Simulation summary

SrPb$_2$BaHF$_7$ (space group Amm2, #38) was studied in GGA-PBEsol (remark: doubtful), where its hole conductivity effective mass (directional harmonic mean) equals 4.771 m_0.

Mg$_2$Cd$_2$HgTe$_2$Se$_3$ (space group P1, #1) was studied in PET-OMat-S+D3(BJ) (machine-learned potential), where its modulus of rigidity (Hill average) equals 12.86 GPa, its VRH-averaged elastic modulus E equals 35.18 GPa, its largest normal-mode wavenumber at the simulation cell's Brillouin-zone center equals 293.9 cm^-1, its enthalpy of mixing ΔH$_{mix}$ from the C2 end members Mg$_2$Cd$_2$HgTe$_5$ and Mg$_2$Cd$_2$HgSe$_5$ equals 16.97 meV/atom, its ν$_H$ equals 0.368 and its polycrystalline longitudinal elastic wave velocity v$_l$ equals 3.398 km/s.

A germanium substitutional on carbon in zinc-blende SnC (site fraction 1/16) was studied in GGA-PBEsol, where its unit cell dimension a equals 5.096 angstrom, its average distance from the impurity site to the 4 nearest atoms equals 2.469 angstrom and its change in cell volume per atom equals 3.909 %.

Within PET-OMAD-S (machine-learned potential), Ti$_3$Mo$_3$C$_4$Si$_2$ (space group P3m1, #156) is found to have a bulk modulus B of 210 GPa.

The (11$\bar{2}$0) surface of SrAlGe (space group P$\bar{6}$m2, #187) (film 8.7 angstroms in thickness) was studied in GGA-PBE, where its mean NN distance equals 2.786 angstrom, its film thickness (nucleus to nucleus) equals 6.842 angstrom and its shortest interatomic distance equals 2.475 angstrom.

A film, in (10$\bar{1}$0) orientation, of CrFe$_2$ (approx. thickness: 10 Å, orientation: {211} (parent cubic basis), substitution: Mn for outermost Fe) was studied in r²SCAN (remark: doubtful), where its net spin moment equals 1.3 Bohr magnetons per atom.

Within GGA-PBE, the (010) surface of Ga$_3$Al$_3$As$_3$Bi$_2$Sb (space group Cm, #8) (film 19.2 angstroms in thickness) is found to have a mean NN distance of 2.554 angstrom, a film thickness (nucleus to nucleus) of 18.20 angstrom and a shortest interatomic distance of 2.479 angstrom.

Within r²SCAN, the (010) surface of TiPdSi$_2$ (space group P2$_1$/m, #11) (film 7.0 angstroms in thickness) is found to have an electronic DOS in a window of about ±0.2 eV centered on the Fermi energy of 0.559 states/eV per atom.

Within r2SCAN+D3(BJ), a neutral Nb vacancy (3-fold site) in Nb3AlC2 (space group P63/mmc) (48-atom cell) is found to have an electronic DOS in a window of about ±0.4 eV centered on the Fermi energy of 0.277 states/eV per atom.

Within r²SCAN, the (100) surface of Zr3Ga2 (space group P4/mbm) (7.3 Å film) (remark: doubtful: it includes the strain energy of another functional's geometry) is found to have an E$_{surf}$ of 2.1 J/m².

KNi$_2$In$_9$ (space group P6/mmm, #191) was studied in r²SCAN, where its electronic DOS in a window of about ±0.4 eV centered on the Fermi energy equals 0.302 states/eV per atom.

Within GGA-PBE, a neutral phosphorus vacancy (next to 2 Al and 2 Ga) in Ga$_4$AlP$_5$ (space group Imm2, #44) (vs. pure elements, 30 atoms/cell) is found to have an E$_f$ of 3.8 eV.

Within revPBE, a silicon substitutional on antimony in NaCl-type SnSb (site fraction 1/16) is found to have an electronic DOS in a window of about ±0.4 eV centered on the Fermi energy of 0.453 states/eV per atom.

The (11-20) surface of Y2Ni2SiTe (space group R3m) (8.6 Å film) was studied in DFT-LDA, where its conduction band minimum below the vacuum level equals 3.3 eV.

In experiments on CuBr (F-43m), the volume is 23.09 Å³/atom (diffraction). Within DFT-LDA, zinc-blende CuBr is found to have a cell volume per atom of 21 Å^3/atom.

SnSi$_3$O$_8$ (space group C2, #5) was studied in r²SCAN, where its calculated band gap E$_g$ equals 4.2 eV.

The (110) surface of beta′-TiNi$_2$Al (film 4.2 angstroms in thickness) was studied in r²SCAN, where its electronic DOS in a window of about ±0.2 eV centered on the Fermi energy equals 1.047 states/eV per atom.

AlInGa2N2As2 (space group Pmm2) was studied in SCAN, where its electronic DOS in a window of about ±0.4 eV centered on the Fermi energy equals 0.117 states/eV per atom.

A neutral lithium interstitial in SnSiGe$_2$ (space group Pmm2, #25) (vs. pure elements, 32 atoms/cell) was studied in PET-OMAD-S (machine-learned potential), where its E$_f$ equals -0.3 eV.

Within r²SCAN, Si$_4$CGe$_3$ (space group Cm, #8) is found to have a unit cell dimension a of 12.29 angstrom, a cell length b of 3.706 angstrom and a unit-cell parameter c of 6.453 angstrom.

Within HSE06@PBE, a two-dimensional crystal of BiSb$_3$Se$_4$Te$_2$ (space group Pm, #6) (2L) is found to have a conduction band minimum below the vacuum level of 4.5 eV.

In the lab, bulk AgGaS2 (I-42d) shows a band gap of 2.67 eV. Within rev-vdW-DF2, the (110) surface of chalcopyrite AgGaS$_2$ (film 6.0 angstroms in thickness) is found to have a calculated band gap E$_g$ of 1.9 eV.

Within GGA-PBE, the (0001) surface of Ni$_3$Sn (space group P6$_3$/mmc, #194) (film 10.6 angstroms in thickness) (remark: doubtful) is found to have an electronic DOS in a window of about ±0.2 eV centered on the Fermi energy of 0.887 states/eV per atom.

Within r²SCAN, the (100) surface of In$_3$GaTe$_4$ (space group I$\bar{4}$2m, #121) (film 8.2 angstroms in thickness) is found to have a conduction band minimum below the vacuum level of 4.5 eV.